Simulation summary

Br4 Li1 Na3 (P4̄3m) by PBE => calculated band gap 4.3 eV
Al1 N2 Sc1 (P4/mmm), under biaxial strain of +1.6% in the (100) plane by PBEsol => calculated band gap 0.6 eV
InGa3Se3S (P3m1) by PBE+D3(BJ) => calculated band gap 0.8 eV
In2 S1 Se1 (R3m) by r2SCAN+D3(BJ) => calculated band gap 0.9 eV
As1 Ta1 (P6₃mc) by LAK => calculated band gap 0.0 eV
Mn2 Te3 Zn1 (P3̄m1), -0.5% axial strain in the [0001] direction by PBE => calculated band gap 0.0 eV
Al4TeSe2S, sheet, +6% biaxial strain in its plane by PBE => calculated band gap 1.4 eV
Cs1 O2 Y1 (P6₃/mmc), under 6 GPa by HSE06 => calculated band gap 4.3 eV
K2NaCl3 (P-3m1), P-3m1 order with 33% unlike pairs by HSE06@PBE => calculated band gap 6.2 eV
Hf1 O4 Si1 (P6̄m2), under biaxial strain of -1% in the (101̄0) plane by PBEsol => calculated band gap 4.9 eV [experiment: unstrained Hf1 O4 Si1 (amorphous): band gap = 6.0 eV]
Pb2HfTiO6 (Pmm2) by PBE0 => calculated band gap 4.3 eV
Cd1 Se4 Zn3 (P4̄3m) by LDA => calculated band gap 0.8 eV [experiment: Cd1 Se4 Zn3 (alloy, F-43m): band gap = 2.46 eV (film, 15 K, photoluminescence)]
MgCdZn2Se4 (P3m1), on the lattice of MgCdZn2S4 by HSE06@PBE => calculated band gap 2.2 eV
Ag1 B1 Mg1 O3 (C2/c), using the NaMgBO₃ cell parameters by LDA => calculated band gap 1.0 eV
Ge2 W1 (I4/mmm), -0.75% axial strain in the [001] direction by PBEsol => calculated band gap 0.0 eV
GeSi2N4 (Imma), -1.6% biaxial strain in the (001) plane by PBE => calculated band gap 1.9 eV